Crystal & Space group & observed & Method & Remark & Atomic volume [Å^3/atom] \\
\hline
trigonal MnBi2O6 & P-31m, no. 162 & - & N12 & not the ground state & 12 \\
IrSe2 & R-3m & IrSe2 (Pnma): volume 19.35 Å³/atom (diffraction) & r2SCAN+D3(BJ) & - & 21 \\
rhombohedral Sr2SeI2 & R-3m, no. 166 & - & SevenNet-0+D3(BJ) (machine-learned potential) & - & 38 \\
Mg2Al2CdS6 & C2/m & - & PET-OMat-S (machine-learned potential) & - & 19 \\